formula & symmetry & theory & cell volume per atom [Å3/atom] & observed \\
\hline
YSc5Ni6 & Cmmm & r2SCAN & 16.2 & - \\
CsGdCl₄ (cesium gadolinium chloride) & P-1 & r2SCAN+rVV10 & 30.1 & - \\
Ta₅Nb₆W intermetallic & Immm & r2SCAN & 17.8 & - \\
B3 C4 Y4 & P-1 & r2SCAN & 13.9 & - \\
NaNiIrF₆ (sodium nickel iridium fluoride) & P-31c & r2SCAN+U & 12.9 & - \\
NiP₂ (nickel phosphide) & Pnnm & r2SCAN & 13.7 & NiP2 (C2/c): volume 14.59 Å³/atom (diffraction) \\
Pd₂MnAl intermetallic & P4/mmm & r2SCAN & 14.6 & - \\
La₃Ru₂Cu₄ intermetallic & C2/m & r2SCAN & 20.8 & - \\
Ca₄PdAl₃ intermetallic & Pmm2 & r2SCAN & 27.0 & - \\
Nb₃Fe₈Ga intermetallic & P3m1 & r2SCAN & 13.4 & - \\
Ba₂Pt₄Ga₃Ge (barium platinum gallium germanide) & P-4m2 & r2SCAN & 21.0 & - \\
Sr₃Au₂Al₄ intermetallic & C2/m & r2SCAN & 26.3 & - \\
CrGe2Br6 & C2/m & r2SCAN+U+rVV10 & 28.4 & - \\
RbK2CeCl6 & P21/c & r2SCAN+U & 34.0 & - \\
ScMgZnSn intermetallic & Pmmm & r2SCAN & 19.8 & - \\
Y₆In₂Ga intermetallic & P-62m & r2SCAN & 28.7 & - \\
La2Ni7Ga12 & P-6 & r2SCAN & 15.3 & - \\
K₃Y₂PaTe₆ (potassium yttrium protactinium telluride) & C2/m & r2SCAN+rVV10 & 35.3 & - \\
YRuP (yttrium ruthenium phosphide) & P-62m & r2SCAN & 17.0 & - \\
MgGa₄Sn intermetallic & P-1 & r2SCAN & 21.1 & - \\
BaIn₄Ge₂ (barium indium germanide) & P4₂/mnm & r2SCAN & 27.1 & - \\
Sr₃MgGa intermetallic & Cmcm & r2SCAN & 36.8 & - \\
LiZr2Cd5 & I4/mmm & r2SCAN & 20.4 & - \\
Fr3BiF8 & P63mc & r2SCAN & 22.1 & - \\
MoCr₂ intermetallic & Fd-3m & r2SCAN & 12.9 & - \\
MgZn4Ga4 & I4/mmm & r2SCAN & 16.3 & - \\
Br2 I4 Tl2 Zr1 & C2/m & r2SCAN+rVV10 & 36.7 & - \\
YNi5P2 & Immm & r2SCAN & 12.7 & - \\
Cs3NaIrO4 & C2/c & r2SCAN & 22.7 & - \\
Ca1 O10 Rb2 Si4 & P-1 & r2SCAN & 16.0 & - \\
ScPd₂Au₈ intermetallic & C2/m & r2SCAN & 17.1 & - \\
MgZrRuPt intermetallic & F-43m & r2SCAN & 16.5 & - \\